DFT results

At the PBEsol level, a 2D sheet of MnP2GeSe6 shows a lattice constant a of 6.413 Å and a height between the outermost atoms of 3.406 Å. According to RPBE, ZrSi4GeN8 (space group I-4) has an electron effective mass of 0.48 m_e. At the PW91 level, Ge11C (space group P3m1) shows a density of states within about 0.4 eV of the Fermi level of 0.116 states/eV per atom. According to LDA, MnP-type PdSn(001) (12.6-Å-thick slab) (remark: doubtful: it includes the strain energy of another functional's geometry) has a surface energy of 1.3 J/m2. According to PET-OMat-S (machine-learned potential), Na3BSe2S (space group Cc) has a shear modulus (Hill average) of 9.49 GPa, a Young's modulus (Hill average) of 23.36 GPa, a highest zone-centre vibration of the computed cell of 784.0 cm⁻¹, an energy of mixing from Na3BS3 and Na3BSe3 in the C2/c structure of 0.332 meV/atom, a Poisson's ratio (Hill average) of 0.230 and a longitudinal speed of sound in a polycrystal of 3.163 km/s. At the r2SCAN level, MgSn3O4 (space group Amm2) shows a computed band gap of 1.4 eV. At the r2SCAN level, NbWMo2S8 (space group P-6m2) shows a computed band gap of 0.0 eV. According to r2SCAN, TiHfCN (space group R3m) has a lattice constant a of 3.143 Å and a lattice constant c of 15.37 Å. According to PET-MAD-S 1.6 (machine-learned potential), Mg3ScAg4 (space group Im-3m) has a transverse speed of sound in a polycrystal of 2.207 km/s and an elastic Debye temperature of 277.2 K. At the PBE level, ScAl2Ru3 (space group P-3m1) shows a longitudinal speed of sound in a polycrystal of 6.076 km/s, a transverse speed of sound in a polycrystal of 3.183 km/s and an elastic Debye temperature of 434.1 K. According to LDA, Al2Ga4Se3S3 (space group Cm) has a computed band gap of 1.2 eV. According to SevenNet-l3i5 (machine-learned potential), the (010) surface of PdNiSi2 (space group Pmn21) (10.7 Å film) has a surface energy of 1.3 J/m2. According to LDA, NbWSe2Te2 (space group P3m1) (remark: doubtful: the average over energy may be far from the value at the Fermi level itself, and can even change the other way) has a density of states within about 0.4 eV of the Fermi level of 0.456 states/eV per atom. According to r2SCAN, a neutral silicon antisite on the tungsten site in TaWSi4 (space group C2/m) (supercell of 36 atoms) has a density of states within about 0.4 eV of the Fermi level of 0.211 states/eV per atom. According to PBEsol, Cd5S4Te (space group R3m) has a formation energy of -0.5 eV/atom. According to PET-MAD-S 1.6 (machine-learned potential), Sn2GeSeTe2 (space group P3m1) has a bulk modulus of 27 GPa. At the PBE level, a neutral phosphorus vacancy defect in LaNi2P2 (space group I4/mmm) (25-atom host supercell, chemical potentials taken from the elemental phases) shows a formation energy of 2.3 eV. According to SCAN, lonsdaleite germanium(11-20) (H-terminated 12.2 Å slab) (remark: doubtful: it includes the strain energy of another functional's geometry) has a surface energy relative to the bulk and H2 molecules of 0.383 J/m². At the PBEsol level, a neutral tin vacancy defect in Zn2SnGeO6 (space group R3) (supercell of 40 atoms) shows a mean outward shift of the defect site's first shell of neighbours of 0.129 Å and a largest shift of a host atom of 0.473 Å. Measurements on CoSi (P213) find a work function of 4.87 eV (polycrystal). At the LAK level, epsilon-cobalt monosilicide(001) (8.8-Å-thick slab) shows a work function of 4.5 eV. According to PBEsol, a (0001) film of Ag2Cu (about 13 Å thick ({111} on the underlying cubic axes), with Mg for the outermost Ag) (remark: doubtful: the k-mesh, or the interpolation on it, may be too coarse) has a work function of 4.1 eV. According to LAK, PtPd3Si4 (space group Cmc21) has a density of states within about 0.4 eV of the Fermi level of 0.251 states/eV per atom. According to PBE, In2Al3As4Sb (space group Cm) has an electron effective mass of 0.04 m_e. At the revPBE level, a neutral hydrogen vacancy defect in a sheet of lithium hydroxide (supercell of 24 atoms) shows a net spin moment of the cell of 1 μB and a largest spin moment on one atom of 0.734 μB. At the LDA level, Sn3Se2S4 (space group P-1) (remark: doubtful: it includes the strain energy of another functional's geometry) shows a formation energy of -0.5 eV/atom. According to PBE, a neutral silicon vacancy defect (site 1 of 3) in ordered Zr0.25Ti0.75Si2 (space group C222) (24-atom host supercell, chemical potentials taken from the elemental phases) has a formation energy of 2.5 eV. At the LDA level, D022 titanium trialuminide(100) (space group I4/mmm) (3.8-Å-thick slab) shows a surface energy of 2.0 J/m2. In the lab, MgGeO3 (phase not stated) shows a formation enthalpy of -1208.3 kJ/mol (298 K). According to RPBE, magnesium metagermanate (space group C2/m) has a formation energy of -1.9 eV/atom. According to PBE, ordered Ge0.75Sn0.25(11-20) (space group R3m) (H-terminated 6.4 Å slab) has an electron affinity of 3.8 eV. In experiments on Y2O3 (cubic, Ia-3), the band gap is 5.6 eV. According to HSE06, A-type Y2O3 (space group P-3m1) has a computed widest gap near the Fermi level of 5.806 eV and a computed gap between filled and empty levels of 5.806 eV. Experimentally, InTe (I4/mcm) has a band gap of 0.22 eV (polycrystal, optical absorption). According to RPBE+D3, indium monotelluride (space group R3m) has a computed smallest direct gap of 0.256 eV. According to r2SCAN+rVV10, a substitutional hydrogen impurity at the oxygen site (1-fold site) in Zn4SnSiO8 (space group F-43m) (substitution level 1/32) (remark: doubtful: it includes the strain energy of another functional's geometry) has a substitution energy of 5.0 eV.